First-principles data

According to B3LYP, La3CuO2S3 in Pnma has a formation energy of -2.68 eV/atom.
At the r2SCAN level, WCl4 in C2/m, monoclinic shows a formation energy of -1.05 eV/atom. Experimentally, it has a formation enthalpy of -443 kJ/mol (298 K).
At the BEEF-vdW level, ErAG (Er3Al5O12) shows a formation energy of -3.32 eV/atom.
According to BEEF-vdW, Sc3CrO6 in R-3, rhombohedral has a formation energy of -3.20 eV/atom.
According to r2SCAN, K2CuNbS4 in Fddd, orthorhombic has a formation energy of -1.25 eV/atom.
At the AM05 level, MnP-type IrSi shows a formation energy of -0.75 eV/atom. In experiments on it, the formation enthalpy is -134 kJ/mol (298 K).
According to BLYP, Sm4GaSbS9 in Aea2, orthorhombic has a formation energy of -1.58 eV/atom.
At the B3LYP level, BaIn2O4 in P2_1/c, monoclinic shows a formation energy of -2.01 eV/atom.
According to BEEF-vdW, zircon-type HoPO4 has a formation energy of -3.04 eV/atom. Experimentally, it has a formation enthalpy of -1972 kJ/mol (powder, 298.15 K, oxide-melt solution calorimetry).
According to r2SCAN+D4, NdB4 in P4/mbm, tetragonal has a formation energy of -0.65 eV/atom. Measurements on it find a formation enthalpy of -266 kJ/mol (give or take 0.016, at 298 K).
According to HSE06+D3, Ti5Si3 in P63/mcm has a formation energy of -0.92 eV/atom. In experiments on Ti5Si3 (P63/mcm), the formation enthalpy is -579.9 kJ/mol (hexagonal).
According to rev-vdW-DF2, Ga4SnSe7 in Pc, monoclinic has a formation energy of -0.55 eV/atom.
At the PBE level, TlTaS3 in Pnma, orthorhombic shows a formation energy of -0.81 eV/atom.
According to r2SCANh, gamma-CuBr in F-43m, cubic has a formation energy of -0.44 eV/atom. Experiment gives it a formation enthalpy of -24.85 kcal/mol.
According to PBE, AlCl3 in C2/m, monoclinic has a formation energy of -1.56 eV/atom. As measured, it has a formation enthalpy of -704.3 kJ/mol (298.15 K, evaluated thermochemical table).
At the LDA level, rock-salt SrTe in Fm-3m shows a formation energy of -1.78 eV/atom.
According to PBE0, Laves phase RbBi2 has a formation energy of -0.29 eV/atom.
According to revTPSS, V2C in Pbcn has a formation energy of -0.55 eV/atom. In experiments on V2C (phase not stated), the formation enthalpy is -147.4 kJ/mol.
At the revTPSS level, 1T-PtS2 in P-3m1, trigonal (remark: it relaxed far from the starting structure) shows a formation energy of -0.29 eV/atom. In the lab, it shows a formation enthalpy of -108.8 kJ/mol, or -0.3759 eV/atom.
At the revTPSS level, Rb2ZrF6 in P-3m1 shows a formation energy of -3.36 eV/atom.
At the r2SCAN+D4 level, FeB-type LaSi shows a formation energy of -0.81 eV/atom. Measurements on LaSi (Pnma) find a formation enthalpy of -130 kJ/mol (298 K).
According to BEEF-vdW, B2 RuGa in Pm-3m, cubic has a formation energy of -0.27 eV/atom. As measured, RuGa (Pm-3m) has a formation enthalpy of -70.8 kJ/mol (powder, high-temperature direct synthesis calorimetry).
According to r2SCAN+rVV10, NaBaP3O9 in P212121 has a formation energy of -2.66 eV/atom.
At the HSE06+D3 level, Heusler Ni2HfGa shows a formation energy of -0.66 eV/atom.
According to B3LYP, perovskite LaScO3 has a formation energy of -3.86 eV/atom.
At the r2SCAN+D3 level, InBr in Cmcm, orthorhombic shows a formation energy of -0.75 eV/atom. As measured, it has a formation enthalpy of -175.3 kJ/mol (298.15 K).
According to vdW-DF-cx, SrIn2As2 in P6_3/mmc, hexagonal has a formation energy of -0.62 eV/atom.
According to BEEF-vdW, Ni3V2O8 in Cmce, orthorhombic has a formation energy of -1.63 eV/atom.
At the BEEF-vdW level, C15 GdFe2 shows a formation energy of -0.07 eV/atom. In experiments on it, the formation enthalpy is -34.79 kJ/mol, or -0.1202 eV/atom (298 K, solution calorimetry in molten Al).
At the vdW-DF3-opt2 level, La3CuGeSe7 in P6_3, hexagonal shows a formation energy of -1.44 eV/atom.
At the MS2 level, K2Au2SnS4 in P-1, triclinic shows a formation energy of -0.67 eV/atom.
According to MS2, GdFeO3-type BaZrS3 has a formation energy of -2.02 eV/atom.